crystal & symmetry & case & theory & result & experiment \\
\hline
MgCd$_4$S$_5$ & #160 & - & MACE-MPA-0 (machine-learned potential) & shear modulus (VRH average) 14.82 GPa; Young's modulus (Voigt–Reuss–Hill average) 40.56 GPa; elastic stiffness constant C$_{11}$ 73.05 GPa; elastic stiffness constant C$_{12}$ 46.23 GPa; elastic stiffness constant C$_{13}$ 35.03 GPa; elastic stiffness constant C$_{33}$ 85.10 GPa & - \\
rocksalt InN & #225 & in the ScN lattice & CHGNet 0.3.0 (machine-learned potential) & shear modulus (VRH average) 62.15 GPa; Young's modulus (Voigt–Reuss–Hill average) 175.4 GPa; elastic stiffness constant C$_{11}$ 459.2 GPa; elastic stiffness constant C$_{12}$ 265.1 GPa; elastic stiffness constant C$_{44}$ 45.76 GPa; VRH Poisson's ratio 0.411 & - \\
omeiite (OsAs$_2$) & - & - & DFT (PBEsol) & shear modulus (VRH average) 127.7 GPa; Young's modulus (Voigt–Reuss–Hill average) 311.9 GPa; VRH Poisson's ratio 0.221; aggregate compressional wave velocity V$_P$ 5.652 km s⁻¹; transverse wave speed c$_T$ in a polycrystalline solid 3.383 km s⁻¹ & - \\
CdZn$_2$Te$_3$ & #20 & - & PET-OMAD-S+D3(BJ) (machine-learned potential) & shear modulus (VRH average) 20.26 GPa; Young's modulus (Voigt–Reuss–Hill average) 53.73 GPa; VRH Poisson's ratio 0.326; aggregate compressional wave velocity V$_P$ 3.614 km s⁻¹; transverse wave speed c$_T$ in a polycrystalline solid 1.837 km s⁻¹; Debye temperature from elastic constants 199.8 K & - \\
SnGeBi$_4$S$_8$ & #12 & - & rVV10 & shear modulus (VRH average) 24.23 GPa; Young's modulus (Voigt–Reuss–Hill average) 60.72 GPa; VRH Poisson's ratio 0.253 & - \\
Zn2SSe & R3m & - & DFT (PBE) & shear modulus (VRH average) 29.73 GPa; Young's modulus (Voigt–Reuss–Hill average) 77.10 GPa; ΔE relative to P3m1 -3.39 meV atom⁻¹ & - \\
L12 MnNi$_3$ & - & - & PET-OMat-S (machine-learned potential) & shear modulus (VRH average) 90.45 GPa; Young's modulus (Voigt–Reuss–Hill average) 232.0 GPa; elastic stiffness constant C$_{11}$ 246.6 GPa; elastic stiffness constant C$_{12}$ 143.7 GPa; elastic stiffness constant C$_{44}$ 131.9 GPa; VRH Poisson's ratio 0.283 & - \\
NbMo$_5$IrPt & #25 & - & PET-OMat-S (machine-learned potential) & shear modulus (VRH average) 75.11 GPa; Young's modulus (Voigt–Reuss–Hill average) 204.3 GPa; VRH Poisson's ratio 0.360; aggregate compressional wave velocity V$_P$ 5.235 km s⁻¹; transverse wave speed c$_T$ in a polycrystalline solid 2.447 km s⁻¹; Debye temperature from elastic constants 326.3 K & - \\
6R-CaGe$_2$ & #166 & - & DFT-LDA & shear modulus (VRH average) 37.79 GPa; Young's modulus (Voigt–Reuss–Hill average) 92.90 GPa; elastic stiffness constant C$_{11}$ 112.2 GPa; elastic stiffness constant C$_{12}$ 36.13 GPa; elastic stiffness constant C$_{13}$ 33.00 GPa; elastic stiffness constant C$_{33}$ 89.12 GPa & - \\
Al$_3$As$_2$Sb & #8 & - & PET-OMAD-S (machine-learned potential) & shear modulus (VRH average) 32.81 GPa; Young's modulus (Voigt–Reuss–Hill average) 83.33 GPa; VRH Poisson's ratio 0.270; Vickers hardness (empirical model) 4.955 GPa; aggregate compressional wave velocity V$_P$ 5.151 km s⁻¹; transverse wave speed c$_T$ in a polycrystalline solid 2.892 km s⁻¹ & - \\
AgAu$_2$Sn & #25 & - & MACE-MPA-0 (machine-learned potential) & shear modulus (VRH average) 11.03 GPa; Young's modulus (Voigt–Reuss–Hill average) 31.66 GPa & - \\
MgZnGe2O6 & R3 & on the lattice of MgZnSn2O6 & PET-OMAD-S (machine-learned potential) & shear modulus (VRH average) 40.81 GPa; Young's modulus (Voigt–Reuss–Hill average) 85.67 GPa; elastic stiffness constant C$_{11}$ 189.8 GPa; elastic stiffness constant C$_{12}$ 68.19 GPa; elastic stiffness constant C$_{13}$ -22.96 GPa; elastic stiffness constant C$_{33}$ 25.01 GPa & - \\
Fe$_3$HgC & #221 & - & PET-OMat-S (machine-learned potential) & shear modulus (VRH average) 65.33 GPa; Young's modulus (Voigt–Reuss–Hill average) 173.8 GPa; elastic stiffness constant C$_{11}$ 283.1 GPa; elastic stiffness constant C$_{12}$ 114.9 GPa; elastic stiffness constant C$_{44}$ 55.12 GPa & - \\
PtPdNi2 & I4/mmm & - & SevenNet-0 (machine-learned potential) & shear modulus (VRH average) 58.11 GPa; Young's modulus (Voigt–Reuss–Hill average) 159.6 GPa; elastic stiffness constant C$_{11}$ 262.1 GPa; elastic stiffness constant C$_{12}$ 177.9 GPa; elastic stiffness constant C$_{13}$ 197.2 GPa; elastic stiffness constant C$_{33}$ 226.2 GPa & - \\
CuAl$_5$ & #167 & - & EAM (force field) & shear modulus (VRH average) 32.45 GPa; Young's modulus (Voigt–Reuss–Hill average) 87.05 GPa; elastic stiffness constant C$_{11}$ 149.8 GPa; elastic stiffness constant C$_{12}$ 77.68 GPa; elastic stiffness constant C$_{13}$ 63.01 GPa; elastic stiffness constant C$_{33}$ 123.7 GPa & - \\
Ga$_5$AlP$_3$As$_3$ & #8 & - & PET-OMat-S (machine-learned potential) & shear modulus (VRH average) 42.89 GPa; Young's modulus (Voigt–Reuss–Hill average) 106.1 GPa & - \\
hexagonal diamond Si & #194 & - & DFT (PBEsol) & shear modulus (VRH average) 60.42 GPa; Young's modulus (Voigt–Reuss–Hill average) 149.2 GPa; ΔE relative to Cmcm -83.68 meV atom⁻¹; VRH Poisson's ratio 0.235; Vickers hardness (empirical model) 9.123 GPa & Si (Fd-3m): shear modulus = 66.2 GPa, Poisson's ratio = 0.22 (298 K), Vickers hardness = 12 GPa; Si (phase not stated): Young's modulus = 170 GPa (polycrystal, 298 K, polysilicon, uncertainty 10 GPa) \\
CaAl2PbO6 & P4/mmm & - & MACE-MPA-0 (machine-learned potential) & shear modulus (VRH average) 61.10 GPa; Young's modulus (Voigt–Reuss–Hill average) 158.4 GPa; elastic stiffness constant C$_{11}$ 204.8 GPa; elastic stiffness constant C$_{12}$ 93.81 GPa; elastic stiffness constant C$_{13}$ 91.07 GPa; elastic stiffness constant C$_{33}$ 203.9 GPa & - \\
Co$_2$NiCu & #8 & - & EAM (force field) & shear modulus (VRH average) 67.38 GPa; Young's modulus (Voigt–Reuss–Hill average) 177.9 GPa; VRH Poisson's ratio 0.320; aggregate compressional wave velocity V$_P$ 5.366 km s⁻¹; transverse wave speed c$_T$ in a polycrystalline solid 2.759 km s⁻¹; Debye temperature from elastic constants 410.4 K & - \\
rhombohedral CsGeCl$_3$ & - & in the CsGeBr$_3$ lattice & PBEsol+D3 & shear modulus (VRH average) 8.77 GPa; Young's modulus (Voigt–Reuss–Hill average) 20.02 GPa; elastic stiffness constant C$_{11}$ 19.74 GPa; elastic stiffness constant C$_{12}$ 2.40 GPa; elastic stiffness constant C$_{13}$ 5.21 GPa & - \\
HfZrN & #31 & - & PET-OMAD-S (machine-learned potential) & shear modulus (VRH average) 98.28 GPa; Young's modulus (Voigt–Reuss–Hill average) 246.8 GPa & - \\
Ba$_2$Ag$_2$PSb & #187 & - & DFT (PBEsol) & shear modulus (VRH average) 29.19 GPa; Young's modulus (Voigt–Reuss–Hill average) 73.43 GPa; elastic stiffness constant C$_{11}$ 108.1 GPa; elastic stiffness constant C$_{12}$ 42.99 GPa; elastic stiffness constant C$_{13}$ 28.74 GPa; elastic stiffness constant C$_{33}$ 61.26 GPa & - \\
Pb2ZrHfO6 & P4/mmm & on the lattice of Pb2ZrTiO6 & DFT (PBE) & shear modulus (VRH average) 96.69 GPa; Young's modulus (Voigt–Reuss–Hill average) 252.4 GPa; elastic stiffness constant C$_{11}$ 343.2 GPa; elastic stiffness constant C$_{12}$ 200.1 GPa; elastic stiffness constant C$_{13}$ 115.7 GPa & - \\
CsRbH$_2$ & #166 & - & PBE+D3 & shear modulus (VRH average) 7.61 GPa; Young's modulus (Voigt–Reuss–Hill average) 18.06 GPa; elastic stiffness constant C$_{11}$ 19.16 GPa; elastic stiffness constant C$_{12}$ 4.46 GPa; elastic stiffness constant C$_{13}$ 5.21 GPa & - \\